ordered Ge<sub>1.5</sub>Si<sub>1.5</sub>N<sub>4</sub> (space group Pm, monoclinic) was studied in PET-OMat-S (machine-learned potential), where its mean atomic volume equals 11.6 Å3/atom.
AsGa<sub>2</sub>In<sub>2</sub>P<sub>3</sub> (space group Amm2, orthorhombic) was studied in PBEsol, where its mean atomic volume equals 23.3 Å3/atom.
Fe<sub>3</sub>Ge<sub>2</sub>RuZn<sub>2</sub> (space group I4mm, tetragonal) was studied in PBE, where its mean atomic volume equals 12.8 Å3/atom.
Within rSCAN, MgZnAl4O8 (space group F-43m) is found to have a mean atomic volume of 9.4 Å3/atom.
C (carbon) (space group Fmmm, orthorhombic) was studied in LDA (remark: doubtful: the pseudopotential, basis or grid may have caused an error), where its mean atomic volume equals 8.4 Å3/atom. When C (Fmmm) is measured, the volume is 8.74 Å³/atom (diffraction).
AuGe<sub>2</sub> (space group Fm-3m, cubic) was studied in PBEsol, where its mean atomic volume equals 19.9 Å3/atom.
Within MACE-MPA-0 (machine-learned potential), MgCr2Se4 (space group Fd-3m) is found to have a mean atomic volume of 22.4 Å3/atom.
Al<sub>2</sub>NbO<sub>8</sub>Ta (space group Cm, monoclinic) was studied in PBEsol, where its mean atomic volume equals 11.9 Å3/atom.
In4PSb3 (space group Amm2) was studied in MACE-MPA-0 (machine-learned potential), where its mean atomic volume equals 33.6 Å3/atom.
Within PBEsol, AlB<sub>2</sub>N<sub>3</sub> (space group Cmc2<sub>1</sub>, orthorhombic) is found to have a mean atomic volume of 7.2 Å3/atom.
Sn3Ge5 (space group P-43m) was studied in LDA, where its mean atomic volume equals 25.9 Å3/atom.
rhombohedral bismuth(III) iodide was studied in LDA, where its mean atomic volume equals 40.4 Å3/atom. In the lab, it shows a volume of 42.23 Å³/atom (diffraction).
B<sub>4</sub>CoLu<sub>2</sub>Ru<sub>5</sub> (space group Cmmm, orthorhombic) was studied in PBEsol, where its mean atomic volume equals 12.3 Å3/atom.
Ge<sub>2</sub>HfO<sub>8</sub>Sn (space group P2, monoclinic) was studied in PBEsol, where its mean atomic volume equals 10.6 Å3/atom.
NaBaSrO6Cl (space group F-43m) was studied in PBE, where its mean atomic volume equals 12.9 Å3/atom.
Mo<sub>3</sub>RbTe<sub>3</sub> (space group P6<sub>3</sub>/m, hexagonal) was studied in PBEsol, where its mean atomic volume equals 27.2 Å3/atom.
Within MACE-MPA-0+D3(BJ) (machine-learned potential), ordered Al<sub>1.5</sub>Ga<sub>0.5</sub>O<sub>3</sub> (space group Cm, monoclinic) is found to have a mean atomic volume of 9.8 Å3/atom.
O<sub>6</sub>RuSr<sub>2</sub>Ti (space group I4/m, tetragonal) was studied in SCAN, where its mean atomic volume equals 12.0 Å3/atom.
diamond-cubic germanium was studied in MACE-MPA-0 (machine-learned potential), where its mean atomic volume equals 23.4 Å3/atom. Experimentally, Ge (Fd-3m) has a volume of 22.64 Å³/atom (298 K, diffraction).
Within PET-OMat-S (machine-learned potential), C<sub>3</sub>NbW<sub>3</sub> (space group Cm, monoclinic) is found to have a mean atomic volume of 11.7 Å3/atom.
ordered Al<sub>0.75</sub>Ga<sub>0.25</sub>As (space group P-43m, cubic) was studied in GFN1-xTB (tight binding), where its mean atomic volume equals 22.2 Å3/atom.
Within MACE-MPA-0+D3(BJ) (machine-learned potential), CdCl<sub>2</sub> (cadmium dichloride) (space group R-3m, rhombohedral) is found to have a mean atomic volume of 24.7 Å3/atom. In the lab, it shows a volume of 24.94 Å³/atom (diffraction).
Within SevenNet-0 (machine-learned potential), Fe<sub>2</sub>S<sub>3</sub> (diiron trisulfide) (space group R-3c, rhombohedral) is found to have a mean atomic volume of 14.1 Å3/atom.
Ag<sub>2</sub>HgSiTe<sub>4</sub> (space group I-42m, tetragonal) was studied in r2SCAN, where its mean atomic volume equals 31.6 Å3/atom.
Within PET-OMat-S (machine-learned potential), CsKLiLaCl6 (space group I-4m2) is found to have a mean atomic volume of 31.0 Å3/atom.
Within MACE-MPA-0 (machine-learned potential), Cs3OBr (space group Pm-3m) is found to have a mean atomic volume of 40.1 Å3/atom.
Within MACE-MPA-0 (machine-learned potential), beta-copper tetraiodomercurate (space group I-42m, tetragonal) is found to have a mean atomic volume of 35.4 Å3/atom. In the lab, Cu2HgI4 (I-42m) shows a volume of 32.45 Å³/atom (diffraction).
Within MACE-MPA-0 (machine-learned potential), elemental silicon-II is found to have a mean atomic volume of 15.2 Å3/atom. Experiment gives Si (Fd-3m) a volume of 20.02 Å³/atom (298 K, diffraction).
Within r2SCAN, ordered Si<sub>0.5</sub>Ge<sub>0.5</sub> (space group P2<sub>1</sub>, monoclinic) is found to have a mean atomic volume of 19.5 Å3/atom.
Within PBE+D4, Rb2BrI (space group P4/mmm) is found to have a mean atomic volume of 39.7 Å3/atom.
Within PBE, AuCuIn (space group Cmcm, orthorhombic) is found to have a mean atomic volume of 17.6 Å3/atom.
Within LDA, BaCoO<sub>2</sub> (space group P3<sub>1</sub>21, trigonal) is found to have a mean atomic volume of 15.1 Å3/atom. In experiments on it, the volume is 16.62 Å³/atom (diffraction).